First-principles data

Fe2PrSi2 [I4/mmm]; PBE (remark: 4f moments left out); magnetic moment 0.0 μ_B/atom
CaPb3N [Pm-3m]; PBE; crystallographic density D_x 8.33 g/cc; ΔE vs. competing phases 613 meV atom⁻¹; cohesive energy per atom 2.87 eV per atom; total density of states (TDOS) at E_F 0.60 per eV per atom
MnCa3O4 [P2/c], double counting: following, kelvin: 600; PBEsol+DMFT at 600 K, paramagnetic; PM-phase electronic gap within DMFT 4.9 eV; largest dynamically screened local magnetic moment along a single axis in the paramagnetic phase (DMFT) 4.9 Bohr magnetons; maximum root-mean-square z component of the instantaneous local moment in DMFT 4.88 Bohr magnetons
Os2TaTi [Cmmm]; PBE; E_f -0.5 eV per atom
CoThP [P63/mmc], non-spin-polarized; r2SCAN; crystallographic density D_x 9.90 g/cc; cohesive energy per atom 5.79 eV per atom; total density of states (TDOS) at E_F 0.729 per eV per atom
MoTlCs2F6 [Fm-3m]; PBE; V/N 22 Å³ per atom; vs measured: volume = 20.72 Å³/atom (diffraction)
OsLaPO [P4/nmm]; r2SCAN; magnetic moment 0.0 μ_B/atom
Ag3Sb [Fm-3m]; r2SCAN; V/N 20 Å³ per atom; vs measured: Ag3Sb (Pmm2): volume = 18.93 Å³/atom (diffraction)
RbSrF3 [Pnma]; r2SCAN; calculated energy band gap 7.0 eV
ZnBa2H6 [C2], start: HSE06; G0W0@HSE06; smallest direct quasiparticle gap from G0W0 on top of HSE06 5.52 eV; E_g^dir − E_g (HSE06+G0W0) 0.84 eV
CrNa2Se2 [Cmc21]; PBE; magnetic moment 0.0 μ_B/atom
Rb2LiFe2S4 [C2/m]; r2SCAN; magnetic moment 0.0 μ_B/atom